First-principles data

Compound	Symmetry	System	Functional	Remark	Result	experimental value
Ti2PdZn	No. 123	+2% equibiaxial strain in (001)	MACE-MPA-0 (machine-learned potential)	-	strain energy E_s 4.171 meV atom⁻¹; average of the two in-plane principal stresses (tension taken as positive) 2.109 GPa	-
PtAgCu2	No. 12	-	PBEsol	-	mean distance between the silver site and the 12 closest atoms 2.710 angstrom	-
Mg3Se2Te	No. 164	-	PBEsol	-	elastic stiffness c33 109.6 GPa; elastic stiffness c44 40.79 GPa	-
matlockite-type BaFCl	No. 129	-	r2SCAN+D3(BJ)	-	calculated energy gap 5.93 eV	-
GeSi2O6	No. 15	-	B3LYP	-	calculated energy gap 5.99 eV	-
Sr2Cu3O4Br2	No. 139	uniaxial strain ∥ [001]: +0.5%	vdW-DF	-	calculated energy gap 0.00 eV	-
InBAs2	No. 160	-	PBE	-	volume 21.3 Å3/atom	-
TeI	-	2D form, biaxially strained in plane by +0.75%	PBEsol	-	calculated E_g (direct) 0.771 eV	-
PdAu	No. 221	-	r2SCAN	-	bulk modulus K 164 GPa	-
InGa2PBi2	No. 119	-	PET-MAD-S 1.6 (machine-learned potential)	-	lowest zone-centre optic mode frequency (negative when imaginary) 30.89 cm⁻¹	-
SrCaTi2O6	Cmmm	-2% biaxial strain in the (001) plane	SevenNet-l3i5 (machine-learned potential)	-	volume 11.6 Å3/atom	-
TaVC2	No. 187	-	PBEsol	-	DOS near E_F (about ±0.2 eV) 0.570 states/eV per atom; mean Fermi speed 4.424 10⁵ m/s; intraband plasma frequency ω_p (isotropic average) 5.437 eV; ab-plane unscreened plasma frequency 4.684 eV; bare c-axis plasma frequency ω_p,c 6.694 eV; ρ_0λ averaged over transport directions 8.482 10⁻¹⁶ Ω m²	-
In2PSb	No. 115	-	PBEsol+D3(BJ)	-	formation energy -0.04 eV/atom	-
BaSrFeBiO6	No. 216	-	optB86b-vdW	not the ground state	largest local magnetic moment (spin contribution) 2.444 Bohr magnetons	-
In2Ga2P3As	No. 160	+3% strain along the [0001] axis, no transverse cell relaxation	r2SCAN	-	hole conductivity effective mass (directional harmonic mean) 0.141 mₑ; strain energy E_s 9.524 meV atom⁻¹; uniaxial tensile stress (negative in compression) 4.277 GPa	-
PbAl2ZrO6	No. 155	-	SevenNet-0 (machine-learned potential)	-	lowest zone-centre optic mode frequency (negative when imaginary) -218.8 cm⁻¹	-
Hf2GeSiO8	No. 119	-	PBE	-	formation energy -2.89 eV/atom	-
TiSnS4	No. 156	-2% equibiaxial strain in (0001)	LDA	doubtful: the gap is so narrow that the bands may be crossed or inverted	calculated E_g (direct) 0.387 eV	-
CsAg2I3	No. 63	-	SevenNet-0 (machine-learned potential)	-	formation energy -0.84 eV/atom	-
Ti4ZnPbC2	No. 187	-3% strain along the [11-20] axis, no transverse cell relaxation	MACE-MPA-0 (machine-learned potential)	-	strain energy E_s 11.86 meV atom⁻¹; uniaxial tensile stress (negative in compression) -8.855 GPa	-
LiInCl2	P4/mmm	-	PET-OMat-S (machine-learned potential)	without LO-TO splitting	highest optical phonon frequency at Γ 205 cm⁻¹	-
TiWAl4	No. 38	uniaxial strain ∥ [001]: +1%	EAM (force field)	-	volume 17.1 Å3/atom	-
hexagonal close-packed Re	-	at 5 gigapascals	optB88-vdW	-	calculated energy gap 0.00 eV	Re (P63/mmc) at ambient pressure: band gap 0 eV (a metal, no gap)
BaSrSnTiO6	No. 25	-	PBEsol	-	formation energy -2.77 eV/atom	-